Simulation summary

[GGA-PBEsol] KYS2 [R-3m]: shear modulus (Hill average) = 30.07 GPa, Young's modulus (Hill average) = 74.34 GPa, elastic constant C11 = 96.46 GPa, elastic constant C12 = 25.83 GPa, elastic constant C13 = 25.76 GPa
[PET-OMAD-S (machine-learned potential)] zinc-blende ZnS [F-43m], at 7.5 GPa: shear modulus (Hill average) = 31.42 GPa, Young's modulus (Hill average) = 86.02 GPa, elastic constant C11 = 132.8 GPa, elastic constant C12 = 97.49 GPa, elastic constant C44 = 46.25 GPa, Poisson's ratio (Hill average) = 0.369; vs measured: ZnS (F-43m) at ambient pressure: shear modulus 30.9 GPa (isotropic average of measured elastic constants); ZnS (cubic, F-43m) at ambient pressure: C11 107.9 GPa (single crystal, 298 K); ZnS (sphalerite, F-43m) at ambient pressure: Poisson's ratio 0.31; ZnS (zinc blende, F-43m) at ambient pressure: Young's modulus 74.5 GPa, C12 62.7 GPa; ZnS (zincblende, F-43m) at ambient pressure: C44 46.1 GPa (300 K)
[PET-OMat-S (machine-learned potential)] TiSi2C3 [I-4m2]: shear modulus (Hill average) = 70.40 GPa, Young's modulus (Hill average) = 187.3 GPa, elastic constant C11 = 380.3 GPa, elastic constant C12 = 39.59 GPa, elastic constant C13 = 125.8 GPa, elastic constant C33 = 312.2 GPa
[PET-OMAD-S (machine-learned potential)] CsCl-type YZn: shear modulus (Hill average) = 30.30 GPa, Young's modulus (Hill average) = 77.68 GPa, elastic constant C11 = 83.12 GPa, elastic constant C12 = 47.38 GPa, elastic constant C44 = 43.17 GPa, Poisson's ratio (Hill average) = 0.282; vs measured: C11 94 GPa, C12 46.5 GPa (single crystal, single-crystal measurement), C44 47.3 GPa (single crystal, single-crystal measurement)
[GGA-PBEsol] Heusler AlFe2V: shear modulus (Hill average) = 147.3 GPa, Young's modulus (Hill average) = 366.8 GPa, elastic constant C11 = 445.7 GPa, elastic constant C12 = 136.5 GPa, elastic constant C44 = 142.7 GPa, Poisson's ratio (Hill average) = 0.245
[GGA-PBEsol] scheelite-type SrMoO4 [I41/a]: shear modulus (Hill average) = 33.67 GPa, Young's modulus (Hill average) = 87.39 GPa, elastic constant C11 = 120.2 GPa, elastic constant C12 = 61.94 GPa, elastic constant C13 = 46.17 GPa; vs measured: shear modulus 33.4 GPa (Hill average from single-crystal elastic constants, ultrasonic pulse), Young's modulus 87 GPa, C11 115.4 GPa (tetragonal), C12 59.9 GPa (tetragonal), C13 44.36 GPa (single crystal)
[LDA] In2PSb [P-4m2]: shear modulus (Hill average) = 26.54 GPa, Young's modulus (Hill average) = 69.04 GPa, elastic constant C11 = 99.09 GPa, elastic constant C12 = 28.66 GPa, elastic constant C13 = 45.53 GPa, elastic constant C33 = 82.46 GPa
[GGA-PBEsol] antifluorite Li2S [Fm-3m], at 5 GPa: shear modulus (Hill average) = 38.54 GPa, Young's modulus (Hill average) = 95.40 GPa, elastic constant C11 = 107.0 GPa, elastic constant C12 = 37.43 GPa, elastic constant C44 = 41.25 GPa
[PET-OMAD-S (machine-learned potential)] Pt [Fm-3m]: shear modulus (Hill average) = 39.67 GPa, Young's modulus (Hill average) = 113.3 GPa, elastic constant C11 = 296.9 GPa, elastic constant C12 = 246.9 GPa, elastic constant C44 = 54.09 GPa, Poisson's ratio (Hill average) = 0.428; vs measured: shear modulus 64 GPa (approximate, depends on sample preparation), Young's modulus 168 GPa (isotropic), C11 347 GPa (cubic, single crystal, 298 K), C12 245.8 GPa (single crystal, 300 K, inelastic X-ray scattering), C44 76.5 GPa (single crystal, 300 K), Poisson's ratio 0.377 (cast)
[GGA-PBEsol] CsAu [Pm-3m], -1% biaxial strain in the (001) plane: shear modulus (Hill average) = 8.46 GPa, Young's modulus (Hill average) = 21.62 GPa, energy relative to the unstrained cell = 0.653 meV/atom, mean in-plane stress, positive in tension = -0.216 GPa, Poisson's ratio (Hill average) = 0.278
[PET-OMat-S (machine-learned potential)] AlAsBN [R3m]: shear modulus (Hill average) = 96.73 GPa, Young's modulus (Hill average) = 236.6 GPa, elastic constant C11 = 311.2 GPa, elastic constant C12 = 64.63 GPa, elastic constant C13 = 52.45 GPa, elastic constant C33 = 318.4 GPa
[PET-OMAD-S (machine-learned potential)] B2LaRu3 [P6/mmm]: shear modulus (Hill average) = 79.16 GPa, Young's modulus (Hill average) = 211.2 GPa, elastic constant C11 = 312.0 GPa, elastic constant C12 = 188.6 GPa, elastic constant C13 = 133.7 GPa, elastic constant C33 = 371.6 GPa
[GGA-PBEsol] SeTeZn2 [R3m]: shear modulus (Hill average) = 25.73 GPa, Young's modulus (Hill average) = 67.03 GPa, elastic constant C11 = 96.35 GPa, elastic constant C12 = 38.58 GPa, elastic constant C13 = 33.64 GPa
[GGA-PBEsol] GaGeHSr [P3m1], +1% (0001) biaxial strain: shear modulus (Hill average) = 41.37 GPa, Young's modulus (Hill average) = 96.70 GPa, elastic constant C11 = 132.3 GPa, elastic constant C12 = 27.78 GPa, elastic constant C13 = 20.91 GPa
[PET-OMAD-S (machine-learned potential)] NbRu2Ta [P4/mmm]: shear modulus (Hill average) = 75.86 GPa, Young's modulus (Hill average) = 205.6 GPa, elastic constant C11 = 376.5 GPa, elastic constant C12 = 146.9 GPa, elastic constant C13 = 189.0 GPa, elastic constant C33 = 325.2 GPa
[MACE-MPA-0 (machine-learned potential)] TaVW2 [P4/mmm]: shear modulus (Hill average) = 90.01 GPa, Young's modulus (Hill average) = 244.2 GPa, elastic constant C11 = 393.0 GPa, elastic constant C12 = 255.4 GPa, elastic constant C13 = 202.5 GPa, elastic constant C33 = 444.2 GPa
[PET-OMAD-S (machine-learned potential)] FLi: shear modulus (Hill average) = 56.24 GPa, Young's modulus (Hill average) = 138.4 GPa, elastic constant C11 = 143.3 GPa, elastic constant C12 = 56.74 GPa, elastic constant C44 = 67.01 GPa, highest zone-centre vibration of the computed cell = 471.7 cm⁻¹; vs measured: shear modulus 48 GPa (cubic, polycrystal, 293 K), Young's modulus 91 GPa, C11 111.2 GPa (single crystal, 300 K, adiabatic), C12 42.6 GPa (single crystal, 293 K, ultrasonic), C44 63.64 GPa (NaCl type, single crystal, 298 K, adiabatic)
[GGA-PBEsol] AlBP2 [R3m]: shear modulus (Hill average) = 72.19 GPa, Young's modulus (Hill average) = 177.2 GPa, elastic constant C11 = 198.2 GPa, elastic constant C12 = 48.24 GPa, elastic constant C13 = 52.95 GPa
[GGA-PBEsol] layered alpha-AlLiO2, +0.8% (11-20) biaxial strain: shear modulus (Hill average) = 101.4 GPa, Young's modulus (Hill average) = 245.0 GPa, energy relative to the unstrained cell = 1.071 meV/atom, mean in-plane stress, positive in tension = 2.734 GPa, Poisson's ratio (Hill average) = 0.208
[PET-OMAD-S (machine-learned potential)] Sc3BSn [Pm-3m]: shear modulus (Hill average) = 68.47 GPa, Young's modulus (Hill average) = 161.6 GPa, elastic constant C11 = 198.2 GPa, elastic constant C12 = 27.01 GPa, elastic constant C44 = 58.96 GPa, Poisson's ratio (Hill average) = 0.180
[GGA-PBEsol] rhombohedral Al4C3, -0.5% (0001) biaxial strain: shear modulus (Hill average) = 115.6 GPa, Young's modulus (Hill average) = 283.1 GPa, elastic constant C11 = 342.3 GPa, elastic constant C12 = 128.1 GPa, elastic constant C13 = 56.75 GPa
[PET-OMAD-S (machine-learned potential)] AgBiTe2 [R-3m]: shear modulus (Hill average) = 18.16 GPa, Young's modulus (Hill average) = 48.63 GPa, elastic constant C11 = 76.99 GPa, elastic constant C12 = 35.35 GPa, elastic constant C13 = 42.96 GPa, elastic constant C33 = 58.69 GPa
[PET-OMAD-S (machine-learned potential)] CLu3Pb [Pm-3m]: shear modulus (Hill average) = 60.05 GPa, Young's modulus (Hill average) = 146.7 GPa, elastic constant C11 = 188.5 GPa, elastic constant C12 = 37.36 GPa, elastic constant C44 = 51.46 GPa, Poisson's ratio (Hill average) = 0.221
[GGA-PBEsol] NaSe2Y [R-3m]: shear modulus (Hill average) = 26.47 GPa, Young's modulus (Hill average) = 65.43 GPa, elastic constant C11 = 91.62 GPa, elastic constant C12 = 24.21 GPa, elastic constant C13 = 22.59 GPa
[PET-MAD-S 1.6 (machine-learned potential)] InN2Sc [P-4m2]: shear modulus (Hill average) = 49.20 GPa, Young's modulus (Hill average) = 131.7 GPa, elastic constant C11 = 230.7 GPa, elastic constant C12 = 62.17 GPa, elastic constant C13 = 116.8 GPa, elastic constant C33 = 167.3 GPa
[GGA-PBEsol] YGaN2 [P3m1]: shear modulus (Hill average) = 37.22 GPa, Young's modulus (Hill average) = 101.8 GPa, elastic constant C11 = 186.6 GPa, elastic constant C12 = 90.59 GPa, elastic constant C13 = 105.8 GPa
[PET-OMat-S (machine-learned potential)] AlP3Sb2 [I-4m2]: shear modulus (Hill average) = 10.76 GPa, Young's modulus (Hill average) = 30.21 GPa, elastic constant C11 = 67.41 GPa, elastic constant C12 = 27.27 GPa, elastic constant C13 = 46.98 GPa, elastic constant C33 = 142.0 GPa
[PET-OMAD-S (machine-learned potential)] alpha-Ti: shear modulus (Hill average) = 47.73 GPa, Young's modulus (Hill average) = 124.9 GPa, elastic constant C11 = 174.6 GPa, elastic constant C12 = 79.09 GPa, elastic constant C13 = 68.95 GPa, elastic constant C33 = 195.8 GPa; vs measured: shear modulus 44 GPa (alpha, hcp, commercially pure), Young's modulus 107 GPa (in tension), C11 162.4 GPa (hcp, single crystal, 298 K), C12 92 GPa (hcp), C13 69 GPa (hcp alpha, single crystal, ultrasonic), C33 181 GPa (α (hcp), single crystal, 298 K)
[GGA-PBEsol] N2ScY [P4/mmm]: shear modulus (Hill average) = 140.9 GPa, Young's modulus (Hill average) = 337.6 GPa, highest zone-centre vibration of the computed cell = 524.9 cm⁻¹, Poisson's ratio (Hill average) = 0.198, longitudinal speed of sound in a polycrystal = 8.455 km/s, transverse speed of sound in a polycrystal = 5.189 km/s
[LDA] BGaP2 [P3m1]: shear modulus (Hill average) = 86.04 GPa, Young's modulus (Hill average) = 207.1 GPa, elastic constant C11 = 228.4 GPa, elastic constant C12 = 54.03 GPa, elastic constant C13 = 41.82 GPa
[GGA-PBE] rock-salt ClCs [Fm-3m]: shear modulus (Hill average) = 6.36 GPa, Young's modulus (Hill average) = 16.24 GPa, elastic constant C11 = 27.06 GPa, elastic constant C12 = 4.57 GPa, elastic constant C44 = 4.26 GPa; vs measured: ClCs (Pm-3m): shear modulus 10.1 GPa; ClCs (cubic, Pm-3m): Young's modulus 25 GPa (293 K, polycrystal average from single-crystal data)
[PET-OMAD-S (machine-learned potential)] AgGaTe2 [I-42d]: shear modulus (Hill average) = 17.37 GPa, Young's modulus (Hill average) = 46.27 GPa, elastic constant C11 = 61.87 GPa, elastic constant C12 = 39.32 GPa, elastic constant C13 = 38.41 GPa, elastic constant C33 = 57.93 GPa